With r²SCAN, we obtain for YPd4Sn6 [I-42m] a volume of 22.6 Å³/atom.

Calculations on orthorhombic La3Rh4Ge4 [Immm, no. 71] with r²SCAN yield a volume of 20.5 Å³/atom.

With r2SCAN+rVV10, we obtain for orthorhombic Ba2BiScS5 [Cmc21, no. 36] a volume of 26.5 Å³/atom.

With r²SCAN, we obtain for tetragonal CuGeAs2 [I-42d, no. 122] a volume of 21.2 Å³/atom.

With r2SCAN+rVV10, we obtain for cubic Ba4As3 [I-43d, no. 220] a volume of 34.8 Å³/atom.

With r²SCAN, we obtain for monoclinic Rb2Na4ZnSn2 [C2/m, no. 12] a volume of 34.5 Å³/atom.

Calculations on tetragonal CsTbTe4 [P4/nbm, no. 125] with r2SCAN+rVV10 yield a volume of 36.8 Å³/atom.

With r2SCAN+rVV10, we obtain for cubic RbK3Cl4 [Pm-3m, no. 221] a volume of 31.6 Å³/atom.

Calculations on orthorhombic RbLaNb2O7 [Imma, no. 74] with r²SCAN yield a volume of 15.3 Å³/atom.

Calculations on tetragonal Ra(OH)Br·2H2O [P4/nmm, no. 129] with r2SCAN+rVV10 yield a volume of 12.6 Å³/atom.

Calculations on tetragonal WPtCu [P4/nmm, no. 129] with r²SCAN yield a volume of 14.2 Å³/atom.

Calculations on rhombohedral YSbSe3 [R-3, no. 148] with r2SCAN+rVV10 yield a volume of 28.8 Å³/atom.

Calculations on CrRuRhGe [F-43m] with r²SCAN yield a volume of 13.5 Å³/atom.

With r2SCAN+U, we obtain for monoclinic InPuBr4 [C2/c, no. 15] a volume of 37.5 Å³/atom.

With r²SCAN, we obtain for YCo9Ge4 [I4/mcm] a volume of 12.9 Å³/atom.

With r2SCAN+rVV10, we obtain for orthorhombic Sr3YSe4 [Cmmm, no. 65] a volume of 28.2 Å³/atom.

With r²SCAN, we obtain for orthorhombic Eu2PdZn [Pmc21, no. 26] a volume of 26.3 Å³/atom.

Calculations on monoclinic Ba3Bi2(PO4)4 [C2/c, no. 15] with r²SCAN yield a volume of 14.8 Å³/atom. In the lab, Ba3Bi2(PO4)4 (C2/c) shows a volume of 14.60 Å³/atom (diffraction).

With r2SCAN+rVV10, we obtain for monoclinic Tl2YBiSe4 [P2/m, no. 10] a volume of 29.1 Å³/atom.

With r2SCAN+rVV10, we obtain for La5IrS4 [I4/mmm] a volume of 25.5 Å³/atom.

Calculations on tetragonal Ni12InSb3 [P4/mmm, no. 123] with r²SCAN yield a volume of 12.6 Å³/atom.

With r2SCAN+U, we obtain for triclinic AgCu6VMo5O24 [P1, no. 1] a volume of 14.0 Å³/atom.

Calculations on tetragonal La5InSi2 [I4/mcm, no. 140] with r²SCAN yield a volume of 30.6 Å³/atom.

Calculations on tetragonal CsBCl4 [P42/nmc, no. 137] with r2SCAN+rVV10 yield a volume of 29.3 Å³/atom.